Simulation summary

We ran r²SCAN on silver at the nickel position (Ag_Ni) in Rh3Ni (Pm-3m, No. 221) (1 in 8) (remark: doubtful) and found that its net spin moment of the cell is 19.63 μB.
When a neutral gallium-site vacancy (v_Ga) in V6RhGa (Pm-3, No. 200) (32-atom cell) is calculated with PBEsol+DMFT, the largest lasting moment of a d shell in the paramagnet is 0.290 μB and the largest instantaneous moment of a d shell is 1.932 μB.
We ran r²SCAN on selenium at the antimony position (Se_Sb) in Ga7As5Sb2 (Imm2, No. 44) (1 in 4) and found that its lattice constant a is 4.101 Å, its lattice constant b is 28.76 Å, its lattice constant c is 5.785 Å, its mean distance from the doped site to its 4 nearest neighbours is 2.580 Å and its change in volume per atom is -0.050 %.
We ran rVV10 on cadmium at the gallium position (Cd_Ga) in ordered Sc0.25In0.25Ga0.5N (C2/m, No. 12) (1 in 8) and found that its calculated widest gap near the Fermi level is 1.289 eV and its calculated gap between filled and empty levels is 0.000 eV.
When indium at the zinc position (In_Zn) (site 5 of 6) in ordered Cd0.25Zn0.75S0.625Te0.375 (P3m1, No. 156) (1 in 18) is calculated with r²SCAN, the substitution energy is 1.69 eV.
When beryllium at the cobalt position (Be_Co) in C15 TiCo2 (6.25% Be) is calculated with LAK, the density of states within about 0.4 eV of the Fermi level is 1.256 states/eV per atom.
When PtS2 (1T layered, P-3m1) is measured, the band gap is 1.03 eV (few layers, film, 3.8 nm, 77 K, STS). When a free-standing 2D crystal of platinum disulfide (PtS2) (P63mc, No. 186) (4 layers) is calculated with MS2, the calculated band gap is 1.18 eV.
When a free-standing 2D crystal of Hf4PtS10 (C2/m, No. 12) (1 layer) is calculated with r2SCAN+D3(BJ), the cleavage energy is 0.33 J/m2.
When a neutral gallium-site vacancy (V_Ga) in Hf2GaC (R-3m, No. 166) (28-atom cell, from the pure elements) is calculated with r2SCAN+SOC (remark: doubtful: it includes the strain energy of another functional's geometry), the defect formation energy is 2.32 eV.
When the (100) surface plane of Pd8SbP2 (C2/m, No. 12) (3.5 Å film) is calculated with HSEsol, the density of states within about 0.2 eV of the Fermi level is 0.513 states/eV per atom.
We ran PET-MAD-S 1.6+D3(BJ) (machine-learned potential) on ordered Hf0.5Zr0.5S0.5Se1.5 (Cm, No. 8) and found that its bulk modulus is 35 GPa.
We ran SOGGA on the (001) surface plane of indium(I) selenide (In2Se) (Cmcm, No. 63) (9.0 Å film) and found that its work function is 3.93 eV.
When germanium at the gallium position (Ge_Ga) in AgCd2GaS2Se2 (Pm, No. 6) (1 in 4) is calculated with HSE, the calculated widest gap near the Fermi level is 1.439 eV and the calculated gap between filled and empty levels is 0.000 eV.
We ran HSE on Ni substituting for Zn in ZnWO4 (P2/c) (1 in 4) and found that its lattice constant a is 4.677 Å, its lattice constant b is 5.724 Å, its lattice constant c is 4.910 Å, its mean distance from the doped site to its 6 nearest neighbours is 2.086 Å and its change in volume per atom is -0.797 %.
We ran r2SCAN+rVV10 on ordered AgInS1.5Te0.5 (C2, No. 5) and found that its calculated widest gap near the Fermi level is 0.743 eV and its calculated gap between filled and empty levels is 0.743 eV.
When CaIrO4 (C2/c, No. 15) is calculated with HSE, the net moment is 0.17 μB/atom.
We ran HISS on the (110) surface plane of SrV3O8 (C2/m, No. 12) (9.3 Å film) and found that its calculated band gap is 3.64 eV.
When Pt2AgSe3 (P-3m1, No. 164) is calculated with PET-OMat-S+D3(BJ) (machine-learned potential), the energy of formation is -0.28 eV/atom.
We ran SCAN+rVV10 on the (11-20) surface plane of KClF2 (R-3m, No. 166) (6.5 Å film) and found that its ionization energy is 6.41 eV.
We ran SCAN+rVV10 on a free-standing 2D crystal of ordered In0.25Ga0.75Te0.25Se0.75 (Cm, No. 8) (2 layers) (remark: doubtful) and found that its ionization energy is 5.52 eV.
We ran TM on ScPtSn (P-62m, No. 189) and found that its reflectance at 589 nm is 52.91 %, its refractive index at 589 nm is 4.173, its extinction coefficient at 589 nm is 2.948, its refractive index at 193 nm is 1.480 and its extinction coefficient at 193 nm is 2.403.
When a neutral bismuth-site vacancy (V_Bi) (6-fold site) in Bi5S8 (F-43m, No. 216) (26-atom cell) is calculated with r2SCAN+SOC, the density of states within about 0.4 eV of the Fermi level is 0.549 states/eV per atom.
We ran r2SCAN-L on Yb2PdIr3 (R-3m, No. 166) (remark: 4f levels left out) and found that its calculated band gap is 0.00 eV.
We ran HSE on the (100) surface plane of CaPtSiGe2 (I4mm, No. 107) (4.4 Å film) (remark: doubtful: it includes the strain energy of another functional's geometry) and found that its surface energy is 0.89 J/m2.